Compound  Symmetry  System  Functional  Result  experiment
La₂Si₃O₉  P6₃/m, #176  -  r²SCAN  Debye-averaged speed of sound 3.08 km/s; max. P-wave velocity VP over all directions 5.16 km/s; minimum sound velocity over all directions 2.49 km/s; longitudinal acoustic impedance of the polycrystalline aggregate 20.6 MRayl; κ_min (Cahill, 300 K) 0.89 W m⁻¹ K⁻¹  -
Cu2HgSiS4  Pmn21  -  r²SCAN  largest principal value of the r2SCAN BTE lattice thermal conductivity tensor at 300 K 1.70 W m⁻¹ K⁻¹  -
NbPSe  Immm  -  GGA-PBEsol  V/N 17.0 A^3/atom  volume 17.15 Å³/atom (diffraction)
cadmium manganese telluride (Cd₄MnTe₅)  I-4, #82  -  r²SCAN  r2SCAN BTE mean free path Λ50 at 50% thermal conductivity accumulation at 300 K 239.2 nm; four-phonon (4ph) share of scattering among the phonons responsible for heat transport at 300 K from the Peierls–Boltzmann equation in r2SCAN 25.2 %  -
lanthanum tantalum oxide (LaTa₂O₆)  C2/m, #12  -  r²SCAN  shear modulus 65 GPa; elastic modulus 169 GPa  -
Ba3In2P4  C2/c  temperature: 600, carriers: electrons, doping: 19  AMSET, without screening, in r2SCAN with spin-orbit coupling  n-type carrier mobility at 600 K computed with AMSET 7 cm²/(V s); Seebeck coefficient calculated with AMSET at 600 K and an electron concentration of 10¹⁹ cm⁻³ -477 μV K⁻¹; maximum n-type power factor at 600 K (AMSET) 11.0 μW/(cm K²)  -
Ge₂N₃H  Cmc2₁, #36  -  Boltzmann equation in r2SCAN  mean relative phonon linewidth at 300 K (BTE, r2SCAN) 11.27 %  -
MgZn2S3  Imm2  -  r2SCAN+rVV10  r2SCAN BTE mean free path Λ50 at 50% thermal conductivity accumulation at 300 K 230.8 nm; isotropic average of the lattice thermal conductivity tensor at 300 K without isotopic disorder (phonon Boltzmann equation, r2SCAN meta-GGA) 18.03 W m⁻¹ K⁻¹; four-phonon (4ph) share of scattering among the phonons responsible for heat transport at 300 K from the Peierls–Boltzmann equation in r2SCAN 10.3 %  -
AgZn2AlSe4  I-4  -  r2SCAN+rVV10  theoretical density 5.17 g/cc; energy above the convex hull of competing phases 20 meV/atom; atomization energy per atom 3.39 eV atom⁻¹  -
Fe2P-type Pt2Ge  P-62m  -  r²SCAN  root mean square Fermi velocity 7.51 10⁵ m/s; unscreened plasma frequency along a 3.77 eV; plasma frequency ωp along b 3.77 eV; plasma energy along the c direction 5.11 eV  -
scheelite-type calcium selenate  -  -  a thermal average over PBEsol's bands (fitted to HSE06's)  conduction-band conductivity mass m*σ based on HSE06 band energies 0.549 m_0  -
cadmium diphosphide  Pna2₁, #33  -  HSE  magnetization M 0.00 μB/atom  -